Compound, Symmetry, Case, Method, Remark, Result, measured
Zn2SrAsSb, P3m1, -, PBE, -, mean density of states in a window of roughly ±0.2 eV centred on E_F 0.034 states/eV per atom, -
(111)-oriented antifluorite Li2Se surface, -, thickness t = 17.2 Å, PBEsol+D3, -, EA 1.13 eV, -
CdO, F-43m, -, PBE, -, compression modulus 92 GPa, CdO (Fm-3m): bulk modulus = 140 GPa
(100)-oriented D023 Al3Hf surface, I4/mmm, thickness t = 7.9 Å, r2SCAN, doubtful: it includes the strain energy of another functional's geometry, surface energy per unit area 1.82 J m-2, -
BAs, I-4m2, "neutral boron vacancy, biaxial ε_∥ = -0.8% on (001), 32 atoms/cell", PBE, -, average outward movement of the atoms coordinating the defect site -0.026 Å; largest host-atom relaxation distance 0.042 Å, -
tantalum tungsten titanium silicide Ta2WTiSi4, Pmm2, -, LDA, -, mean density of states in a window of roughly ±0.4 eV centred on E_F 0.497 states/eV per atom, -
(0001)-oriented Ag surface, R-3m, thickness t = 14.6 Å, rev-vdW-DF2, -, surface energy per unit area 1.03 J m-2, Ag (Fm-3m): mean surface energy = 1.14 J/m² (crystal-vapor)
Sn3Zn4GeO12, Cm, -, PBE, doubtful: the cell and its end members may not have kept one structure, ΔH_mix relative to ZnGeO3 (Ibam) and ZnSnO3 (Ibam) 3.712 meV atom⁻¹, -
(0001)-oriented C40 NbSi2 surface, -, thickness t = 8.8 Å, PBE, -, work function 3.82 eV, NbSi2 (P6222): work function = 4.34 eV
tantalum tungsten telluride TaWTe4, P-6m2, -, r2SCAN, -, mean density of states in a window of roughly ±0.4 eV centred on E_F 0.411 states/eV per atom, -
(100)-oriented tetragonal TiSrO3 surface, -, thickness t = 5.6 Å, r2SCAN, -, ionisation energy 5.67 eV, "TiSrO3 (cubic perovskite, Pm-3m): ionisation energy = 7.5 eV ((001) face, photoelectron spectroscopy)"
iron sulfide FeS, -, freestanding sheet, LDA, -, unit-cell parameter a 3.511 Å; vertical height h between the lowest and highest atoms 2.392 Å, -
FeSi-type PtAl, -, "neutral antisite aluminum on the platinum sublattice, Pt-rich environment, 32 atoms per supercell", PBEsol, -, E_f 4.10 eV, -
Be3Cd3S5Se, P3m1, "neutral beryllium vacancy (site 3 of 3), 36-atom simulation cell, with respect to the elemental phases", r2SCAN, -, E_f 4.16 eV, -
(100)-oriented Ga5P3As2 surface, I-4m2, thickness t = 5.9 Å, PBE+D4, -, EA 4.88 eV, -
monoclinic HfO2, -, "neutral hafnium vacancy, 24-atom supercell", WC, -, calculated maximum bandgap in the neighbourhood of the Fermi energy 3.600 eV; calculated E_gap (HOMO-LUMO) 0.000 eV, "undoped HfO2 (monoclinic, P21/c): band gap = 5.8 eV"
Pt2TiS2Se4, -, freestanding sheet, rSCAN, doubtful, ionisation energy 5.86 eV, -
thortveitite-type Sc2Si2O7, -, "gallium on the silicon site, 1 out of 6", PBE, -, calculated maximum bandgap in the neighbourhood of the Fermi energy 4.067 eV; calculated E_gap (HOMO-LUMO) 0.283 eV, -
CuInSTe, R3m, "Pt substituting for Cu, 1 in 7", SevenNet-0 (machine-learned potential), -, substitutional energy -0.21 eV, -
(100)-oriented Si3GeSn2 surface, Imm2, H-capped slab of thickness 8.3 Å, PBE, -, ionisation energy 4.48 eV, -
15R-ZnS, R3m, "gallium on the zinc site (site 3 of 5), x_Ga = 5%", PBEsol, -, unit-cell parameter a 3.802 Å; cell parameter along the c axis 46.66 Å; average distance from the dopant site to its 4 nearest neighbors 2.422 Å; ΔV/V (per-atom volumes) 1.188 %, -
Y2La2N3F3, Pm, -, SevenNet-l3i5 (machine-learned potential), -, arithmetic mean of the Voigt and Reuss shear moduli 24.80 GPa; VRH-averaged elastic modulus E 67.82 GPa; Poisson's ratio ν_H in the Hill approximation 0.368, -
thorium rhenium boride ThReB4, Cmmm, -, r2SCAN, -, atomic volume 11.2 Å^3/atom, -
niobium tungsten oxide NbWO4, I-4m2, "(100) slab, thickness t = 8.0 Å", RPBE, doubtful: it includes the strain energy of another functional's geometry, surface energy per unit area 1.07 J m-2, -
FeOCl, P2/c, "Mn substituting for Fe, 1 in 12", r2SCAN, -, net spin magnetization integrated over the cell 1 μ_B; largest single-site spin moment (m_max) 3.956 μ_B, -
calcium cadmium fluoride CaCdF4, R-3m, "(11-20) slab, thickness t = 5.7 Å", HSE06@PBE, -, ionisation energy 8.42 eV, -
Sn2Si3Ge5, Cm, "gallium on the tin site (site 1 of 2), 1 out of 6", PBE, doubtful, substitutional energy -0.25 eV, -
lanthanum silver tungsten oxide LaAgW2O8, C2/m, -, vdW-DF-cx, -, calculated energy band gap 2.74 eV, -
SnPtSe4, C2/m, "sheet, 2 layers", LDA, -, EA 5.10 eV, -
rhombohedral Bi, R-3m, "(0001) surface, 3.9 Å film", LDA, -, EA 4.34 eV, -
hafnium tin selenide HfSnSe4, P-3m1, "iodine on the selenium site (next to 3 Hf), 1 out of 16", PBE+D3(BJ), doubtful, net spin magnetization integrated over the cell 0.327 μ_B; largest single-site spin moment (m_max) 0.047 μ_B, -
HfSn2Se6, C2/m, "sheet, 2 layers", PBE+D3(BJ), -, average nearest-neighbour interatomic distance 2.700 Å; vertical height h between the lowest and highest atoms 9.307 Å; mean interlayer distance 6.087 Å, -